DFT results

[LAK] MoN₂V (space group P6̄m2): V/N = 9.6 Å3/atom
[DFT-PBEsol] Al₃N₆Sc₂Y (space group C2/m): lowest Γ-point phonon frequency excluding acoustic modes (imaginary reported as negative) = -200.7 cm⁻¹
[DFT-PBEsol] MnCoPd2 (space group Pmmm), +1.2% biaxial strain in the (100) plane: D(E) averaged from about 0.2 eV below to about 0.2 eV above EF = 0.860 states/eV per atom, Fermi-surface average of vF = 3.040 10⁵ m/s, spin polarization near EF = -62.98 %, maximum site-projected spin moment = 3.763 μ_B
[DFT-PBEsol] CsI₃Sn (space group Pm3̄m), with the lattice vectors of CsGeI₃: mean nearest-neighbour distance = 3.160 Å, mean distance d_avg of the 6 nearest atoms from the Sn site = 2.918 Å
[mBJ] ordered Mg₀.₅Cd₀.₅S (space group R3m): calculated electronic band gap = 3.06 eV
[DFT-PBE] Co₄Fe₃Ni₅ (space group Pmm2), sheared by +5.4% between the [001] and [010] axes: calculated electronic band gap = 0.00 eV
[DFT-PBEsol] As₂CdGe (space group Aem2): energy per atom referenced to the I4̄2d atomic arrangement = 30.40 meV atom⁻¹
[DFT-PBE] HfO₇RuSr₃ (space group I4mm): ΔEf = -2.62 eV atom⁻¹
[revTPSS] InLaSeTe (space group R3m): directionally averaged hole effective mass (harmonic mean) = 0.231 m0
[DFT-PBEsol] C38-type AlGeMn, ε = -3% along [001], all other strain components zero: mean nearest-neighbour distance = 2.462 Å, shortest bond length from Al to its first coordination sphere = 2.460 Å, largest Al–ligand distance in the first coordination shell = 2.723 Å
[rVV10] Ba₂O₃Pd (space group Immm), +3% biaxial strain parallel to (001): D(E) averaged from about 0.2 eV below to about 0.2 eV above EF = 0.160 states/eV per atom
[Stillinger-Weber (force field)] ordered ZnS₀.₈Te₀.₂ (space group I4̄m2): V/N = 21.7 Å3/atom
[DFT (LDA)] ZrNbSiGe (space group Pmm2): V/N = 16.8 Å3/atom
[DFT-PBEsol] BaSnZr2O6 (space group Pmm2), +1% biaxial strain in the (001) plane: total energy per atom referenced to zero strain = 2.146 meV atom⁻¹, average in-plane stress (tensile positive) = 2.358 GPa
[AM05] ordered ZnS₀.₅Se₀.₅ (space group P4̄m2): shear modulus (VRH average) = 31.71 GPa, isotropic Young's modulus in the Voigt–Reuss–Hill (VRH) scheme = 82.39 GPa, second-order elastic constant C11 = 118.1 GPa, second-order elastic constant C12 = 30.52 GPa, second-order elastic constant C13 = 55.51 GPa
[DFT-PBEsol] S₅SeSn₃ (space group P3m1), -1.5% biaxial strain parallel to (0001): calculated smallest direct gap = 1.147 eV
[DFT-PBEsol] AsCuPtS₂ (space group Cmc2₁) (remark: doubtful): D(E) averaged from about 0.2 eV below to about 0.2 eV above EF = 0.097 states/eV per atom
[DFT (r2SCAN)] HfZrTi2O8 (space group C2/m), -1% biaxial strain in the (100) plane: V/N = 11.4 Å3/atom
[DFT-PBEsol] AlGe₂O₆Ta (space group Fm3̄m): V/N = 11.2 Å3/atom
[DFT-PBE] α-cristobalite SiO2 (space group P41212), -1% uniaxial strain along [110] (remark: without LO-TO splitting): ω_max(Γ) = 1172 cm⁻¹ [measured: unstrained SiO2 (P41212): highest zone-centre phonon 1196 cm⁻¹ (powder, infrared spectroscopy)]
[DFT-PBE] ordered In₀.₅Ga₀.₅Te (space group I222), uniaxial [100] strain of -1%: lattice parameter a = 6.915 Å, length of lattice vector b = 8.397 Å, unit-cell parameter c = 8.479 Å, ρ = 5.932 g/cm³, mean nearest-neighbour distance = 2.899 Å, shortest bond length from Ga to its first coordination sphere = 2.688 Å
[DFT-PBEsol] rock-salt CTi: V/N = 9.9 Å3/atom [measured: volume 10.13 Å³/atom (diffraction)]
[DFT (LDA)] BiSb₃Te₆ (space group R3m), -0.5% biaxial strain parallel to (0001): total energy per atom referenced to zero strain = 0.364 meV atom⁻¹, average in-plane stress (tensile positive) = -0.377 GPa
[DFT (r2SCAN)] In3Ga3PAs5 (space group Pmm2): directionally averaged hole effective mass (harmonic mean) = 0.082 m0
[PBE+D3(BJ)] AlGaIn₂P₄ (space group R3m): V/N = 23.0 Å3/atom
[TPSS] LaO₄Ta (space group P2/c): electron effective mass m* = 1.62 m0
[rVV10] GaGe₂ScTe₅ (space group P3m1), +2% biaxial strain parallel to (0001): D(E) averaged from about 0.2 eV below to about 0.2 eV above EF = 0.418 states/eV per atom, average in-plane stress (tensile positive) = 1.101 GPa
[DFT-PBE] O₄TaV (space group Cmmm), -1% biaxial strain parallel to (100): D(E) averaged from about 0.2 eV below to about 0.2 eV above EF = 0.491 states/eV per atom, spin polarization near EF = 90.74 %, maximum site-projected spin moment = 1.723 μ_B, total energy per atom referenced to zero strain = 3.608 meV atom⁻¹, average in-plane stress (tensile positive) = -5.013 GPa
[PET-OMat-S (machine-learned potential)] Au₅Pd₃Sn₈ (space group P3̄m1): shear modulus (VRH average) = 16.15 GPa, isotropic Young's modulus in the Voigt–Reuss–Hill (VRH) scheme = 45.29 GPa, second-order elastic constant C11 = 88.15 GPa, second-order elastic constant C12 = 73.83 GPa, second-order elastic constant C13 = 62.67 GPa, second-order elastic constant C33 = 124.7 GPa
[DFT-PBEsol] PbSiC2 (space group P3m1), P3m1 order with 38% unlike pairs (remark: doubtful: it includes the strain energy of another functional's geometry): energy per atom referenced to the P63mc atomic arrangement = 14.62 meV atom⁻¹
[DFT-PBEsol] ordered W₀.₅Mo₀.₅O₃ (space group Pmma): V/N = 13.7 Å3/atom
[DFT-PBEsol] BN₂Sc (space group R3̄m): V/N = 8.2 Å3/atom